formula; symmetry; case; functional; remark; result; experiment
Sr-åkermanite (MgO7Si2Sr2); -; -; DFT (PBEsol); -; V/N 14 Å³/atom; volume 13.81 Å³/atom (293 K, diffraction)
orthorhombic Ba4I2SeTe; Cmmm, No. 65; -; DFT-LDA; -; calculated Eg 0.0 eV; -
MgZn3Si2O8; Imm2; Li substituting for Mg, 1 in 4; GAM; doubtful: it includes the strain energy of another functional's geometry; substitutional energy 2.2 eV; -
orthorhombic ordered Ta0.75Nb0.25S2; Immm, No. 71; -; DFT (PBEsol); -; formation energy -1.0 eV/atom; -
hexagonal C2PSiZr4; P-6m2, No. 187; -; hybrid DFT (HSE06); doubtful: it includes the strain energy of another functional's geometry; formation energy -1.1 eV/atom; -
monoclinic As3GaIn5P3; Pm, No. 6; substitutional Al impurity at the In site (Al_{In}) (site 2 of 5), site fraction 1/10; hybrid DFT (HSE06); doubtful: it includes the strain energy of another functional's geometry; substitutional energy -0.7 eV; -
orthorhombic LaSe3Yb; Cmcm, No. 63; -; DFT (r2SCAN); doubtful: two programs disagree under PBEsol; "mean distance to the closest neighbouring atom 2.816 Å; cell parameter a 4.076 Å; lattice parameter b 13.17 Å; mean Se–neighbor distance (2 nearest neighbors) 2.795 Å"; a = 4.062, b = 13.094, c = 9.932 Å (on the paper's own axes)
tetragonal SnTe4Y5; I4/m, No. 87; -; DFT-LDA; -; near-Fermi-level density of states (DOS, window half-width ≈ 0.4 eV) 0.479 states/eV per atom; -
orthorhombic ordered Zr0.75Ti0.25O2; Fmm2, No. 42; -; GW (G0W0@r²SCAN); -; "calculated widest band gap in the vicinity of the Fermi level 5.311 eV; calculated ε(lowest unoccupied) − ε(highest occupied) 5.311 eV"; -
orthorhombic Ge6TaTi2; C222, No. 21; -; rev-vdW-DF2; doubtful: it includes the strain energy of another functional's geometry; formation energy -0.3 eV/atom; -
monoclinic CrFe5Ni6; C2/m, No. 12; -; BEEF-vdW; doubtful; "near-Fermi-level density of states (DOS, window half-width ≈ 0.4 eV) 0.887 states/eV per atom; spin polarisation of the electronic states near the Fermi level -33.86 %; max. atomic spin moment ms 2.556 Bohr magnetons"; -
tetragonal Al2CuNiRu2; P4mm, No. 99; -; r²SCAN+rVV10; -; near-Fermi-level density of states (DOS, window half-width ≈ 0.4 eV) 0.863 states/eV per atom; -
BaIrAlO6; P312; (11-20) surface, 5.1 Å film; TM; -; electron affinity 4.9 eV; -
orthorhombic O9ReW2; Cmmm, No. 65; substitutional Nb impurity at the W site (Nb_{W}), site fraction 1/4; DFT (r2SCAN); -; "cell parameter a 7.432 Å; lattice parameter b 12.74 Å; c-axis length 3.839 Å; average distance from the impurity site to the 6 nearest atoms 1.979 Å; volume change per atom 1.488 %"; -
hexagonal Ga3Hf3NiRh2(10-10); P-62m, No. 189; 12.3 Å thick layer; hybrid DFT (HSE06); -; calculated Eg 0.0 eV; -
Mg3RuZn8; P3m1; Sn substituting for Mg (next to 1 Mg, 3 Ru and 12 Zn), 1 in 9; DFT (PBEsol); -; substitutional energy 0.9 eV; -
hexagonal Co3Zn; P-6m2, No. 187; -; MS-PBEl; -; formation energy 0.0 eV/atom; -
rhombohedral F6GeK2Mn(10-10); R-3, No. 148; 5.2 Å thick layer; DFT (PBEsol); -; electron affinity 1.6 eV; -
tetragonal Ni4Zn(110); I4/m, No. 87; 7.8 Å thick layer; DFT (r2SCAN); doubtful; work function φ 4.4 eV; -
orthorhombic CsLi2Sb(100); Pmmn, No. 59; 19.1 Å thick layer; DFT (r2SCAN); -; electron affinity 2.1 eV; -
monoclinic Co5Fe2Ni2Ru; Cm, No. 8; -; MACE-MPA-0 (machine-learned potential); -; V/N 11 Å³/atom; -
Sn4Si9C; Cm; -; DFT (r2SCAN); -; "polycrystalline shear modulus in the Voigt-Reuss-Hill approximation 46.06 GPa; E_VRH 115.2 GPa; Voigt-Reuss-Hill Poisson ratio ν_VRH 0.250; longitudinal acoustic velocity (polycrystalline average) 5.852 km s⁻¹; vt (polycrystal) 3.378 km s⁻¹; θD from elastic constants 400.1 K"; -
rhombohedral C4Mo3NbTi4; R3m, No. 160; neutral H interstitial defect (H_{i}), 24 atoms/cell; r²SCAN+D3(BJ)-ATM; -; near-Fermi-level density of states (DOS, window half-width ≈ 0.4 eV) 0.703 states/eV per atom; -
tetragonal ordered Rb0.5Li0.5Br; P4/nmm, No. 129; substitutional Te impurity at the Br site (Te_{Br}) (6-fold site), site fraction 1/16; optPBE-vdW; -; "total spin magnetic moment of the cell 1.001 Bohr magnetons; max. atomic spin moment ms 0.423 Bohr magnetons"; -
tetragonal PtRhScY(110); P4mm, No. 99; 7.0 Å thick layer; HSE12s; doubtful; near-Fermi-level density of states (DOS, window half-width ≈ 0.2 eV) 0.575 states/eV per atom; -
cubic MoNbRhTa; F-43m, No. 216; neutral Rh vacancy (V_{Rh}), 32 atoms/cell; DFT (r2SCAN); -; "average outward breathing displacement of the defect's nearest neighbours -0.082 Å; maximum change in position of a host atom 0.119 Å"; -
orthorhombic ordered BaSn0.5Ge0.5(010); Amm2, No. 38; 10.3 Å thick layer; r²SCAN+rVV10; -; work function φ 2.9 eV; -
monoclinic Pd5Pt; C2/m, No. 12; neutral N interstitial defect (N_{i}), 36 atoms/cell; r²SCAN+SOC; -; near-Fermi-level density of states (DOS, window half-width ≈ 0.4 eV) 1.373 states/eV per atom; -
rhombohedral AsB4PSb2(11-20); R3m, No. 160; 7.0 Å thick layer; HISS; -; calculated lowest direct band-gap energy E_dir 1.736 eV; -
Y2RuPt3Ga4; P-4m2; neutral Ru-on-Pt antisite (5-fold site), 40-atom cell, from the pure elements; PET-OMat-S (machine-learned potential); -; energy of formation 1.7 eV; -
hexagonal BiCo3La3; P63/m, No. 176; -; SevenNet-l3i5 (machine-learned potential); -; "elastic stiffness coefficient c44 17.46 GPa; Voigt-Reuss-Hill Poisson ratio ν_VRH 0.337; longitudinal acoustic velocity (polycrystalline average) 3.205 km s⁻¹; vt (polycrystal) 1.590 km s⁻¹; θD from elastic constants 180.5 K"; -
TaMo3S4Te4; Pm; Sb substituting for Te (site 3 of 4), 1 in 8; rVV10; -; near-Fermi-level density of states (DOS, window half-width ≈ 0.4 eV) 0.340 states/eV per atom; -